Computed values

* MnSb2S4 (space group P-1, #2), Se_{S} (site 4 of 4), sublattice concentration 1/16: r2SCAN+rVV10 (remark: not the ground state) net spin moment of the cell 20 μB, largest spin moment on one atom 4.438 μB
* AlSCl, neutral Al vacancy in a sheet, 36-atom cell: DFT-LDA (remark: doubtful) ionization potential 7.72 eV
* Ba2Au3Ge (space group Pmm2), neutral Ge-on-Au antisite (next to 1 Au and 2 Ge), 24-atom cell: HSE06 hybrid DFT density of states within about 0.4 eV of the Fermi level 0.419 states/eV per atom
* Sr3Nb4O12 (space group Im-3, #204), Hf_{Nb}, sublattice concentration 1/8: vdW-DF2 substitution energy -2.39 eV
* Hf5Zn (space group P4/mmm), neutral Hf interstitial, 24-atom cell, Zn-rich: r2SCAN meta-GGA defect formation energy 4.36 eV
* Ag2TlAsS4(010) surface (space group I222, #23), film 10.1 angstroms in thickness: HSE06 hybrid DFT electron affinity 3.75 eV
* Ti5Ir3 (space group P63/mcm), neutral H interstitial, 32-atom cell: vdW-DF3-opt1 density of states within about 0.4 eV of the Fermi level 1.052 states/eV per atom
* Ba3Au3Ag2 (space group Cmcm): r2SCAN meta-GGA density of states within about 0.4 eV of the Fermi level 0.441 states/eV per atom
* PdNi5(11-20) surface (space group P-6m2, #187), film 5.1 angstroms in thickness: r2SCAN meta-GGA surface energy 2.02 J/m²
* NbCo2Ga (space group Fm-3m), (110) surface, 4.2 Å film: HSE06 hybrid DFT net moment 0.49 μB per atom
* ordered Mo0.25W0.75Pt (space group Fmm2, #42): BLYP (remark: doubtful: it includes the strain energy of another functional's geometry) energy of mixing from MoPt and WPt in the Pmma structure -1.756 meV/atom
* GeSi3C (space group R-3m, #166), Si_{C}[0], 40 atoms per supercell: HSE06 hybrid DFT density of states within about 0.4 eV of the Fermi level 0.028 states/eV per atom
* ZrTa5Mo6 (space group C2/m), neutral Ta vacancy (site 3 of 3), 24-atom cell: GGA-PBEsol (remark: doubtful: it relaxed to a cell whose proportions differ from the given one's by over 8%) density of states within about 0.4 eV of the Fermi level 0.976 states/eV per atom
* Sc2SSe2 (space group Immm, #71), As_{Se}, As doping level: 6.25%: r2SCAN meta-GGA calculated widest gap near the Fermi level 0.481 eV
* B8 magnesium telluride, Y_{Mg}, sublattice concentration 1/18: HSE06 hybrid DFT (remark: doubtful) net spin moment of the cell 0.500 μB, largest spin moment on one atom 0.154 μB
* Hf2TaNb3N6 (space group P3m1, #156), Ti_{Hf} (site 1 of 2), sublattice concentration 1/8: r2SCAN meta-GGA lattice constant a 3.012 Å, lattice constant c 16.59 Å, mean distance from the doped site to its 6 nearest neighbours 2.201 Å, change in volume per atom -0.719 %
* Nb3Te (space group Pm-3n), In substituting for Nb, 1 in 24: r2SCAN meta-GGA density of states within about 0.4 eV of the Fermi level 0.568 states/eV per atom
* CsNaZnS2, (001) film, about 8 Å thick (on the ordered crystal's own axes), with Te for the outermost S: vdW-DF3-opt1 electron affinity 3.12 eV
* Ti3C2N (space group Immm, #71): GGA-PBEsol lowest optical phonon at the zone centre (negative if imaginary) 268.5 cm⁻¹
* CsAgBr2 (space group P4/nmm): r2SCAN+rVV10 volume 34.7 Å³ per atom [lab value: CsAgBr2 (Cmcm): volume = 33.86 Å³/atom (diffraction)]
* CrMn2Si (space group Fm-3m, #225), Ti_{Mn}, sublattice concentration 1/16: HSE06 hybrid DFT density of states within about 0.4 eV of the Fermi level 0.323 states/eV per atom
* Y5IrRhO12 (space group C2, #5): r2SCAN meta-GGA (remark: doubtful) volume 13.2 Å³ per atom
* HfNb2Cr2N5 (space group R3m, #160), Mo_{Cr} (site 1 of 2), sublattice concentration 1/8: r2SCAN+rVV10 (remark: doubtful: it includes the strain energy of another functional's geometry) substitution energy 0.23 eV
* Zr3NbC2N2 (space group P-6m2): PET-OMat-S (machine-learned potential) energy of formation -1.20 eV per atom
* Mo2Al(10-11) surface (space group P-3m1, #164), film 6.6 angstroms in thickness: HSE06 hybrid DFT work function 3.90 eV
* Na2PtS2(010) surface (space group Immm, #71), film 6.6 angstroms in thickness: DFT-LDA electron affinity 3.54 eV
* ordered In0.5Al0.5Cl3 (space group C2, #5): rVV10 bulk modulus 20 GPa
* BaPd2Au4 (space group I4/mmm, #139): PET-MAD-S 1.6 (machine-learned potential) bulk modulus 100 GPa
* CdVO3 (space group Pnma, #62): HSE06 hybrid DFT lattice constant a 14.33 Å, lattice constant b 3.566 Å, lattice constant c 5.285 Å, density 5.197 g/cm³, mean distance to the nearest neighbour 1.868 Å, shortest distance between two atoms 1.651 Å [lab value: a = 14.301, b = 3.598, c = 5.204 Å (diffraction, on the paper's own axes)]
* cadmium monosulfide(11-20) surface (space group R3m, #160), film 8.2 angstroms in thickness: GGA-PBEsol surface energy 0.41 J/m²
* AlSnO3 (space group P-31m, #162), Zn_{Al}, sublattice concentration 1/6: WC (remark: doubtful: it includes the strain energy of another functional's geometry) substitution energy 6.25 eV
* NaCl-type scandium monoselenide, Li_{Sc}, sublattice concentration 1/16: HSE06 hybrid DFT substitution energy -0.64 eV